[r2SCAN] Hf₇Si (space group Im3̄m): maximum atomic magnetic moment μ_max = 0.55 μB, saturation magnetization = 0.00 T, abs(P(E_F)) = 0.00 %, energy of the lowest non-ferromagnetic order relative to the ferromagnetic state = -11 meV per magnetic atom
[r2SCAN] InGe₃N₅ (space group P2₁/c): calculated density = 5.55 g/cc, energy relative to competing phases = 52 meV/atom, energy of cohesion = 4.32 eV atom⁻¹
[r2SCAN+rVV10] Hf2SnO6 (space group P42/mnm): calculated density = 8.54 g/cc, energy relative to competing phases = 57 meV/atom, energy of cohesion = 6.94 eV atom⁻¹
[r2SCAN+rVV10] In₃AsS₆ (space group C2): calculated density = 4.60 g/cc, energy relative to competing phases = 23 meV/atom, energy of cohesion = 3.55 eV atom⁻¹
[HSE06] Ba₄MnFeWSbO₁₂ (space group P4₂mc): average altermagnetic splitting ⟨ΔE⟩ from HSE06 = 0.178 eV
[r2SCAN+rVV10] GeTeS (space group I-42d): calculated minimum direct band gap = 0.84 eV
[r2SCAN] TiVS₂ (space group P3̄m1): bulk modulus B_0 = 94 GPa
[PBEsol] Nb4Mn6CoSi (space group P-3m1), (01-12) surface, no spin: γ_surf = 3.13 J m-2
[r2SCAN] Be₃N₂ (space group R3̄c): calculated band gap = 4.99 eV [expt.: Be3N2 (Ia-3): band gap 3.8 eV (film, ellipsometry)]
[r2SCAN] Ba3Zn3N4 (space group I-43m): calculated density = 6.03 g/cc, energy relative to competing phases = 307 meV/atom, energy of cohesion = 3.21 eV atom⁻¹
[r2SCAN+rVV10] Cu₂Ga₂TaSe₅ (space group P1̄): V/N = 21.6 A^3/atom
[r2SCAN+rVV10] Fe₅AsN₄ (space group P1): calculated density = 5.81 g/cc, energy relative to competing phases = 51 meV/atom, energy of cohesion = 4.81 eV atom⁻¹, density of states at the Fermi energy = 0.14 per eV per atom
[PBEsol] Hf2Ni9Sn (space group P4/mmm): net magnetic moment μ = 0.00 Bohr magnetons per atom
[r2SCAN] Pb₂HgF₆ (space group Cmce), (131)-oriented surface: IP = 7.57 eV
[r2SCAN+rVV10] Tl₂MoSe₄ (space group Pnma): V/N = 30.0 A^3/atom
[r2SCAN+rVV10] Mn₅PtAs₂ (space group P4mm): maximum atomic magnetic moment μ_max = 3.81 μB, saturation magnetization = 0.33 T, abs(P(E_F)) = 19 %, energy of the lowest non-ferromagnetic order relative to the ferromagnetic state = -74 meV per magnetic atom